formula	space group	method	result	lab value
CsCl-type MgPd	Pm-3m, No. 221	r2SCAN+rVV10	volume 15.5 Å³/atom	volume = 15.78 Å³/atom (diffraction)
Ba<sub>2</sub>MgS<sub>3</sub>	P-6, No. 174	PBE	density 2.919 g/cm³; mean distance to the nearest neighbour 2.618 Å; lattice constant a 7.584 Å; lattice constant c 4.513 Å; mean distance from the Mg site to its 3 nearest neighbours 2.380 Å	-